[PBE] tetragonal HfZrGe2O8 (I-4), +1.6% (001) biaxial strain: mean electron effective mass = 0.79 m_e
[MS2] L12 Pt3Sn (Pm-3m): calculated band gap = 0.00 eV
[HSE06@PBE] Ba4GaTaO8 (C2/m), +3.6% uniaxial strain along [100], other dimensions held: calculated band gap = 4.86 eV
[r2SCAN] PtCuAsS2 (Cmc21), +1.2% uniaxial strain along [010]: volume = 17.6 Å³/atom; vs experiment: unstrained PtCuAsS2 (Cmc21): volume 17.45 Å³/atom (diffraction)
[rSCAN] orthorhombic SnPbSi2Ge4 (Fmm2): density of states within about 0.2 eV of the Fermi level = 0.022 states/eV per atom
[LDA] cubic tantalum metal (Im-3m), +4.5% (110) biaxial strain: density of states within about 0.2 eV of the Fermi level = 1.476 states/eV per atom, mean Fermi velocity = 5.418 10⁵ m/s
[LDA] tetragonal cesium cadmium bromide (Cs3CdBr5) (I4/mcm), lattice parameters set to Cs3ZnBr5 values (remark: doubtful): hole mass (harmonic mean over directions) = 1.719 m_e
[r2SCAN] Ta3W3N4 (P4mm), +1% uniaxial strain along [110]: volume = 11.8 Å³/atom
[PBEsol] rhombohedral gallium iron oxide (GaFeO3) (R-3), -4.5% strain applied along the [1-100] axis: lattice constant c = 13.73 Å, density = 5.913 g/cm³, mean distance to the nearest neighbour = 1.910 Å, shortest distance from Ga to its first shell of neighbours = 1.913 Å, longest distance from Ga to its first shell of neighbours = 2.096 Å, mean transverse strain = 1.592 %; vs experiment: unstrained GaFeO3 (Pna21): density 5330 kg/m³
[PBE] trigonal tin silicide (SnSi5) (P3m1): formation energy = 0.11 eV/atom
[PBE] MoPt2-type WPt2: lowest optical phonon at the zone centre (negative if imaginary) = 102.8 cm⁻¹
[PET-MAD-S 1.6 (machine-learned potential)] AuCuSn2 (P-3m1), +0.8% biaxial strain in the (0001) plane: volume = 20.9 Å³/atom
[Stillinger-Weber (force field)] trigonal Hg2ZnSTe2 (P3m1): lowest optical phonon at the zone centre (negative if imaginary) = 33.61 cm⁻¹
[TPSS] rhombohedral SnSiGe2 (R-3m), +0.75% (0001) biaxial strain: density of states within about 0.2 eV of the Fermi level = 0.180 states/eV per atom
[r2SCAN] 4H-SiC (P63mc), at 3 GPa: volume = 10.3 Å³/atom; vs experiment: SiC (R3m) at ambient pressure: volume 10.35 Å³/atom (diffraction)
[PBE+D3(BJ)] WHfO4 (P-6m2), on the lattice of WMoO4: mean distance to the nearest neighbour = 2.044 Å, mean distance from the Hf site to its 6 nearest neighbours = 2.040 Å
[PBE] monoclinic intermetallic Mo2Ru3Co (Cm), +2.4% strain along [010], no Poisson relaxation: density of states within about 0.2 eV of the Fermi level = 1.087 states/eV per atom, energy relative to the unstrained cell = 9.859 meV/atom, uniaxial stress, positive in tension = 9.382 GPa
[PBEsol] K2MgO2 (Immm), on the lattice of K2PdO2 (remark: doubtful): static dielectric constant = 7.3
[PET-OMAD-S (machine-learned potential)] tetragonal C3Si (P-4m2): volume = 7.9 Å³/atom
[PBE] FeSb2 (Pnnm): density of states within about 0.2 eV of the Fermi level = 0.807 states/eV per atom, spin polarisation near the Fermi level = -65.28 %, largest spin moment on one atom = 1.049 μB
[WC] hexagonal Co2CO (P-6m2): net magnetic moment = 0.51 μB/atom
[r2SCAN] monoclinic cadmium aluminum gallium sulfide (Cd2Al3GaS8) (C2): volume = 22.7 Å³/atom
[GLLB-SC] trigonal gallium aluminum nitride (GaAlN2) (P3m1), -2% strain applied along the [1-100] axis: mean electron effective mass = 0.26 m_e
[PBE] orthorhombic hafnium zirconium titanium oxide (HfZrTi2O8) (Cmm2): lattice constant a = 6.738 Å, lattice constant b = 6.748 Å, lattice constant c = 6.228 Å, density = 5.786 g/cm³, mean distance to the nearest neighbour = 1.988 Å